DFT-r2SCAN gives MgHf₂Ta₄N₈H₂ (P3̄m1) a net magnetic moment of 0.00 μB/atom.

DFT-r2SCAN gives Mn₂Fe (I4/mmm) a density of 7.06 g/cm³, a cohesive energy of 3.66 eV/atom and a states at Fermi level of 0.723 per eV per atom.

DFT-r2SCAN gives ThFe₂GeC (Cmcm) a states at Fermi level of 0.109 per eV per atom.

r2SCAN+U gives Ge₃MoO₆ (P312) a formation energy of -1.60 eV/atom.

DFT-r2SCAN predicts that Ca₃LaMnBi₅ (C2/m) has a volume of 32.0 Å³/atom.

DFT-r2SCAN predicts that WRu₃ (P6₃/mmc) has a logarithmic mean energy of the phonons that couple in r2SCAN of 17.6 meV, a London penetration depth without defects in r2SCAN of 48 nm, a coherence length without defects in r2SCAN of 30 nm, a spread of the superconducting gap over the Fermi surface in r2SCAN of 43 % and a product of λ and the phonons' mean square energy in r2SCAN of 331 meV².

DFT-HSE06 predicts that Cs₃Mn₃GaAsF₉ (P2) has a theoretical band gap of 3.19 eV.

r2SCAN+rVV10 predicts that La3NbS5 (C2/m) has a density of 5.19 g/cm³, an energy above competing phases of 57 meV/atom, a cohesive energy of 6.07 eV/atom and a states at Fermi level of 0.16 per eV per atom.

DFT-r2SCAN predicts that LiNbFeGa (F-43m) has a largest atomic moment of 1.73 μB, a magnetisation of 0.22 T, a size of the spin polarisation at Fermi level of 100 % and a lead of parallel spins over the best other order of 6 meV per magnetic atom.

DFT-r2SCAN gives the (001) surface of HfNb₅C₄ (C2/m) a surface energy of 2.75 J/m2.

r2SCAN+U predicts that CsFeO₂ (P2₁) has a shear modulus of 21 GPa and a Young's modulus of 54 GPa.

DFT-r2SCAN predicts that Zr6MnRu3Ga2O2 (Imm2) has a largest atomic moment of 3.47 μB, a magnetisation of 0.00 T, a size of the spin polarisation at Fermi level of 0.00 % and a lead of parallel spins over the best other order of -31 meV per magnetic atom.

DFT-r2SCAN predicts that B8 MgTe has a volume of 26.3 Å³/atom. Measurements on MgTe (P63mc) find a volume of 33.00 Å³/atom (diffraction).

r2SCAN+U gives the (112̄0) surface of MnTcO₃ (R3c) an ionization energy of 5.06 eV.

r2SCAN+rVV10 predicts that La₂FeS₄ (C2/m) has a volume of 23.3 Å³/atom.

r2SCAN+rVV10, harmonic predicts that B2 SrTe has a lowest optical phonon at Γ (negative if imaginary) by r2SCAN of 81 cm⁻¹, a highest phonon at Γ without the LO shift by r2SCAN of 81 cm⁻¹, a lowest phonon among the waves that double the cell (negative if imaginary) by r2SCAN of -45 cm⁻¹, a most imaginary phonon (negative, or 0 if there is none) by r2SCAN of -45 cm⁻¹ and a top of the phonon spectrum by r2SCAN of 153 cm⁻¹.

r2SCAN+U predicts that BaCo₂RuO₅ (P1) has a density of 6.17 g/cm³ and an energy above competing phases of 59 meV/atom.

r2SCAN+rVV10 predicts that SrSn₂Se₅ (Pna2₁) has a volume of 28.1 Å³/atom.

DFT-r2SCAN gives the (100) surface of GeSiS4 (I-4) a surface energy of 0.47 J/m2.

DFT-PBEsol gives the (102) surface of CoZn (Pnma) a work function of 4.75 eV.

DFT-r2SCAN gives the (112̄1) surface of WC-type VN (P6̄m2) a surface energy of 3.63 J/m2.

DFT-r2SCAN gives ordered MgSn₀.₅Ge₀.₅P₂ (I4̄) a density of 3.21 g/cm³, an energy above competing phases of 7 meV/atom and a cohesive energy of 3.42 eV/atom.

DFT-HSE06 gives SrCuZnF₇ (P2₁/c) a volume of 12.9 Å³/atom.

r2SCAN+U predicts that Mg₂Pd₃Ti₂O₁₂ (C2/m) has a bulk modulus of 109 GPa.